First-principles data

compound  space group  case  experimental value  theory  remark  result
NiTi2HfSi4  Pm, monoclinic  -  -  r2SCAN  -  density of electronic states g(E) within roughly 0.2 eV on either side of the Fermi level 0.536 states/eV per atom
Co4Fe5V  P4/mmm, tetragonal  -  -  PBEsol  doubtful  density of electronic states g(E) within roughly 0.2 eV on either side of the Fermi level 0.915 states/eV per atom; spin polarization near EF -49.63 %; maximum spin magnetic moment on a single atom 2.657 Bohr magnetons
HfSeTe  P-6m2, hexagonal  constrained to the MoSeTe lattice  -  PBEsol  -  density of electronic states g(E) within roughly 0.2 eV on either side of the Fermi level 0.705 states/eV per atom
NiCoTiSi6  P3m1, trigonal  at 2.5 GPa  -  revPBE  -  density of electronic states g(E) within roughly 0.2 eV on either side of the Fermi level 0.257 states/eV per atom
FeRbPBr  Cc, monoclinic  +3% uniaxial strain parallel to [001]  -  LDA  doubtful  density of electronic states g(E) within roughly 0.2 eV on either side of the Fermi level 0.660 states/eV per atom
CoNi3  I4/mmm  +3% uniaxial strain along [001], other dimensions held  unstrained CoNi3 (alloy, Fm-3m): ordered moment 1.9 μB (for Co, neutron diffuse scattering)  LDA  -  density of electronic states g(E) within roughly 0.2 eV on either side of the Fermi level 1.329 states/eV per atom; average vF 2.496 10⁵ m/s; spin polarization near EF -73.50 %; maximum spin magnetic moment on a single atom 1.659 Bohr magnetons
Sn2GeSi  R3m  +2.4% uniaxial strain along [11-20]  -  PBE  -  density of electronic states g(E) within roughly 0.2 eV on either side of the Fermi level 0.190 states/eV per atom; average vF 4.882 10⁵ m/s; E_strain 2.611 meV/atom; σ_uniaxial (tensile > 0) 1.274 GPa
bcc gold  -  -  -  PBE  -  density of electronic states g(E) within roughly 0.2 eV on either side of the Fermi level 0.283 states/eV per atom; average vF 14.02 10⁵ m/s